Computed values

At the MS2 level, wurtzite cadmium(II) selenide shows a volume per atom of 28.5 Å³/atom. Measurements on CdSe (P63mc) find a volume of 28.05 Å³/atom (diffraction).
At the MS2 level, KSi2P3 [C2/c, no. 15] shows a calculated minimum vertical gap between the valence and conduction bands of 1.41 eV.
According to BLYP, RbCu2VS4 [Ama2, no. 40] has a volume per atom of 26.0 Å³/atom. Experiment gives it a volume of 22.71 Å³/atom (293 K, diffraction).
At the LAK level, MoPt2-type VPt2 [Immm] shows a volume per atom of 15.2 Å³/atom. Experimentally, it has a volume of 14.39 Å³/atom (diffraction).
At the DD-r2SCANH with spin-orbit coupling level, defect chalcopyrite zinc gallium sulfide [I-4, no. 82] (geometry: r2SCAN) shows a calculated E_gap of 4.07 eV.
At the optB86b-vdW level, spinel CuRh2S4 shows a longitudinal sound velocity of 5.37 km s⁻¹, a shear sound velocity of 2.43 km s⁻¹ and a Debye characteristic temperature of 318 K.
At the PBE+D3 level, GdSi [Pnma] shows a heat of formation of -0.88 eV atom⁻¹.
According to optB86b-vdW, cubic Laves phase LuAl2 has an a-axis lattice constant of 7.705 Å. As measured, LuAl2 (Fd-3m) has a = 7.744 Å (powder XRD).
At the HSE06+D3 level, zinc blende mercury(II) telluride shows a heat of formation of -0.20 eV atom⁻¹. Measurements on HgTe (F-43m) find a formation enthalpy of -7.6 kcal/mol, or -0.165 eV/atom (298 K).
According to HSE06, elpasolite caesium sodium bismuth chloride has a volume per atom of 33.1 Å³/atom. Experimentally, it has a volume of 31.87 Å³/atom (298 K, diffraction).
According to vdW-DF-cx, Mg3Al2Si3O12 [Ia-3d] has a volume per atom of 9.5 Å³/atom. As measured, Mg3Al2Si3O12 (Ia-3d) has a volume of 9.39 Å³/atom (diffraction).
At the LDA level, ErAu [Pm-3m, no. 221] shows a volume per atom of 20.9 Å³/atom. In the lab, ErAu (Pm-3m) shows a volume of 21.94 Å³/atom (diffraction).
At the rVV10 level, CaZn2P2 [P-3m1, no. 164] shows a heat of formation of -0.72 eV atom⁻¹.
According to revPBE, chalcopyrite zinc silicon diarsenide has a heat of formation of -0.18 eV atom⁻¹. In the lab, it shows a formation enthalpy of -92.9 kJ/mol.
At the AM05 level, RbSn2Br5 [I4/mcm, no. 140] shows a heat of formation of -1.01 eV atom⁻¹.
According to PBE0, thulium nickel borocarbide [I4/mmm, no. 139] has an a-axis lattice constant of 3.480 Å and a cell length c of 10.320 Å. Experimentally, TmNi2B2C (I4/mmm) has a = 3.487, c = 10.586 Å (295 K, neutron diffraction).